First-principles data

crystal; space group; system; functional; remark; result; expt.
Mg2HfTiP3N; C2/m, no. 12; -; r2SCAN; doubtful: the cell and its end members may not have kept one structure; energy of mixing from Mg2HfTiN4 and Mg2HfTiP4 in the P-1 structure 253.9 meV/atom; -
FeRh4PtGa2; P4/mmm, no. 123; -; r2SCAN; -; magnetic moment 0.63 μB/atom; -
ScSbTe; I4/mmm; (100) surface, 10.3 Å film; r2SCAN+D3(BJ); -; work function 4.58 eV; -
Gd3CuSnS7; P63; neutral Gd vacancy, 24-atom cell, from the pure elements; PBEsol; -; formation energy 8.04 eV; -
L12 VPd3; -; Ge atom occupying a Pd lattice site (Ge_Pd), 1/24 substitution; r2SCAN; doubtful; substitution energy -0.52 eV; -
Y2PbTe4; C2/m, no. 12; (001) surface, 20.4 Å slab; PBEsol; -; electron affinity 4.95 eV; -
Ba4SbBr5; C2/m, no. 12; (110) surface, 9.5 Å slab; HSE12; -; theoretical band gap 2.42 eV; -
Mn2AgAl3; P4/mmm; -; PET-OMat-S (machine-learned potential); -; volume 14.3 Å³/atom; -
Ti4BTe2; I4/m, no. 87; -; LDA; -; density of states within about 0.4 eV of the Fermi level 0.889 states/eV per atom; -
stannite Cu2CdSnS4; I-42m; Lu substituting for Cd, 1 in 4; r2SCAN; -; "theoretical widest gap near the Fermi level 0.327 eV; theoretical gap between filled and empty levels 0.000 eV"; undoped Cu2CdSnS4 (I-42m): band gap = 1.38 eV
Mn2FeCoN4; I-4; Cd substituting for Co, 1 in 4; HISS; -; density of states within about 0.4 eV of the Fermi level 0.196 states/eV per atom; -
Mg2Cd2HgS5; Cm; (010) surface, 6.1 Å film; HSE06; -; ionization potential 6.54 eV; -
PdSeS; P3m1, no. 156; -; rVV10; -; "density of states within about 0.4 eV of the Fermi level 0.393 states/eV per atom; energy of mixing from PdSe2 and PdS2 in the P-3m1 structure 3.636 meV/atom"; -
Ba3ScO; Pm-3m, no. 221; -; vdW-DF; -; "density of states within about 0.4 eV of the Fermi level 1.588 states/eV per atom; shear modulus (Hill average) 10.00 GPa; Young's modulus (Hill average) 27.11 GPa; elastic constant C11 35.93 GPa; elastic constant C12 28.97 GPa; elastic constant C44 19.57 GPa"; -
Mg3Cd2ZnS6; P3m1, no. 156; -; r2SCAN+D4; -; "theoretical widest gap near the Fermi level 2.271 eV; theoretical gap between filled and empty levels 2.271 eV"; -
TiIrO4; Pmn21, no. 31; -; r2SCAN; -; volume 10.6 Å³/atom; -